{"compound": "ZrWSi (zirconium tungsten silicide)", "space_group": "P4/nmm", "method": "DFT-r2SCAN", "computed band gap [eV]": 0.00}
{"compound": "NaCa3C16Cl3", "space_group": "P3m1", "method": "r²SCAN+rVV10", "computed band gap [eV]": 0.00}
{"compound": "Ga3Si4S3", "space_group": "P-3m1", "method": "DFT-HSE06", "computed band gap [eV]": 1.23}
{"compound": "VMoO5 (vanadium molybdenum oxide)", "space_group": "Pnma", "method": "DFT-HSE06", "computed band gap [eV]": 1.70, "measured": "VMoO5 (P4/n): band gap 1.6 eV (photoacoustic spectroscopy)"}
{"compound": "Mg2Ti7C7O2", "space_group": "I4/mmm", "method": "r²SCAN+rVV10", "computed band gap [eV]": 0.00}
{"compound": "Na2GaIO6", "space_group": "P21/c", "method": "HSEsol", "computed band gap [eV]": 3.02}
{"compound": "Li2MgCl4 (lithium magnesium chloride)", "space_group": "Imma", "method": "DFT-HSE06", "computed band gap [eV]": 6.89}
{"compound": "MnFe3Al4", "space_group": "I4/mmm", "method": "DFT-r2SCAN", "computed band gap [eV]": 0.00}